Computed values

- TiRu2CN2 (Cm): DFT-HSE06 (remark: doubtful: it relaxed to a cell whose proportions differ from the given one's by over 8%) calculated band gap 0.22 eV
- VPdGe (P-62m): HISS (remark: not the ground state) calculated band gap 0.00 eV
- SrCu2SiS3Se (P1), +0.8% biaxial strain in the (001) plane: DFT (LDA) calculated band gap 1.46 eV
- HfZr3O8 (C222): ωB97X calculated band gap 10.81 eV
- HfSnO4 (Cmmm): WC calculated band gap 2.33 eV
- InFeB2O6 (R-3): PBEsol+DMFT (remark: not the ground state) calculated band gap 4.69 eV
- YScIn2N4 (P2/m): DFT-HSE06 calculated band gap 2.84 eV
- Sr3Sc2O5S (P4/mmm), +2.25% biaxial strain in the (001) plane: M08-HX calculated band gap 6.69 eV
- ordered Mg0.5Zn0.5O (R3m), +2.4% biaxial strain in the (10-10) plane: DFT-HSE06 calculated band gap 3.08 eV; vs measured: Mg0.5Zn0.5O (alloy, P63mc): band gap 4.5 eV (film)
- Rb2CsKAg4S4 (C2/m): DFT-HSE06 calculated band gap 1.33 eV
- CaLiSn (I4/mmm), on the lattice of CaLiBi: WC calculated band gap 0.00 eV
- PtMn (P4/mmm), -0.8% uniaxial strain along [001]: DFT-r2SCAN calculated band gap 0.00 eV; vs measured: unstrained PtMn (P4/mmm): band gap 0 eV (metallic, no gap)
- ZnCd4SeTe4 (Imm2): AK13 calculated band gap 1.79 eV
- AgAlSeTe (I212121): TPSSh calculated band gap 1.90 eV
- 3R-tungsten disulphide, -2.4% biaxial strain in the (0001) plane: HLE16 calculated band gap 1.53 eV; vs measured: unstrained WS2 (3R, R3m): optical gap 2.07 eV
- Li2CdI4 (P-42m), +2.4% biaxial strain in the (001) plane: DFT-PBEsol calculated band gap 2.49 eV